Crystal	Symmetry	Theory	Result	experiment
rubidium nickel chloride	P63/mmc	r2SCAN+U shifted to the HSE06 gap	photon energy hν at the 1 per micron onset of direct absorption 4.55 eV; computed absorption threshold measured from the band-gap energy 0.11 eV; photon energy hν at the 10 per micron onset of direct absorption 5.06 eV; α at 589 nm (direct transitions only) 0.00 per μm; photovoltaic efficiency limit of a 0.5 μm film from direct optical transitions 0.0 %	-
thallium calcium iridium oxide (Tl2CaIrO6)	P21/c	DFT-r2SCAN	ΔEf -1.33 eV/atom	-
RuSnSb6	C2/m	r2SCAN+rVV10	occupation n_5s per Sb atom 1.7; antimony 5s band centre (filled states only, Fermi level at zero) -9.53 eV; occupation n_5p per Sb atom 3.2; antimony 5p band centre (filled states only, Fermi level at zero) -3.25 eV	-
Ba-Sr-Ca compound BaSr4Ca2	C2/m	DFT-r2SCAN	mean Bader atomic volume of barium 52.4 Å3; mean Bader atomic volume of strontium 47.8 Å3; mean Bader atomic volume of calcium 65.8 Å3	-
Ca-Pd-Ga-Al compound Ca2Pd4Ga3Al	P-4m2	DFT-r2SCAN	Re(ε) at 633 nm -16; imaginary part of the dielectric function at 633 nm 12	-
MgTa2O6	Pbcn	DFT-r2SCAN	slope of Eg versus pressure 6.9 meV/GPa; computed V(dE_g/dV) -1.06 eV; computed volume deformation potential of the minimum direct band gap -0.84 eV; incompressibility K 155 GPa	MgTa2O6 (P42/mnm): bulk modulus = 205.8 GPa (powder, high-pressure synchrotron X-ray diffraction)
CuAgGeSe3	Cc	DFT-r2SCAN	principal component of the electric field gradient at the germanium site -6.94 ×10²¹ V/m²; Ge quadrupolar asymmetry parameter ηQ 0.79; magnitude of CQ(Ge) 32.9 MHz; position of the highest-frequency peak in the germanium NQR spectrum 5.20 MHz	-
Ag-Zn-Al compound Ag3Zn12Al	P4/mmm	DFT-r2SCAN	abs. cross section per particle volume (small sphere in water, 400–700 nm) 8.5 μm²/μm³; abs. cross section per particle volume (small sphere in water, 700–1350 nm) 1.0 μm²/μm³	-
Eu-Rh-In compound EuRhIn	Pnma	DFT-r2SCAN	plasma frequency 3.32 eV; RMS Fermi velocity 3.48 ×10⁵ m/s; product of resistivity and mean free path 18.0 ×10⁻¹⁶ Ω m²; lowest Drude plasma frequency 3.00 eV; Drude plasma energy (maximum over directions) 3.74 eV; product of bulk resistivity and mean free path (ρ0λ) along the optimal axis 13.8 ×10⁻¹⁶ Ω m²	-
Zr3HfGe2C2	P3m1	DFT-r2SCAN	ρλ figure of merit along the worst transport axis 24.9 ×10⁻¹⁶ Ω m²	-
rubidium lithium rhodium fluoride (Rb2LiRh3F12)	R-3m	DFT-HSE06	computed smallest direct band-gap energy Eg,dir 3.58 eV; computed band gap with SOC 3.42 eV; computed minimum vertical band gap in the presence of SOC 3.42 eV	-
C3H11MnNO8P2	P-1	r2SCAN+U+rVV10	principal component of the electric field gradient at the nitrogen site 2.40 ×10²¹ V/m²; N quadrupolar asymmetry parameter ηQ 0.27; magnitude of CQ(N) 1.18 MHz; position of the highest-frequency peak in the nitrogen NQR spectrum 0.968 MHz; principal component of the electric field gradient at the manganese site -2.68 ×10²¹ V/m²; Mn quadrupolar asymmetry parameter ηQ 0.92	-
Ca-Au-Ga-Al compound Ca2Au3Ga4Al	P-4m2	DFT-r2SCAN	interband contribution to ε2 at 0.5 eV 75; interband contribution to ε2 at 0.75 eV 46; interband contribution to ε2 at 1 eV 22; interband contribution to ε2 at 1.25 eV 14; interband contribution to ε2 at 1.5 eV 10; interband contribution to ε2 at 2 eV 13	-
Hf-Co-Cu compound Hf2CoCu	Fm-3m	DFT-r2SCAN	average volume per atom 16.3 Å³/atom	-
Ba-Sr-Pd-Ag compound BaSrPdAg	Amm2	DFT-r2SCAN	bulk modulus B 32 GPa	-
Pd2CaSbH	Cmcm	DFT-r2SCAN	average QTAIM charge of Ca 1.46 e; average QTAIM charge of Pd -0.56 e; average QTAIM charge of Sb -0.02 e; average QTAIM charge of H -0.31 e	-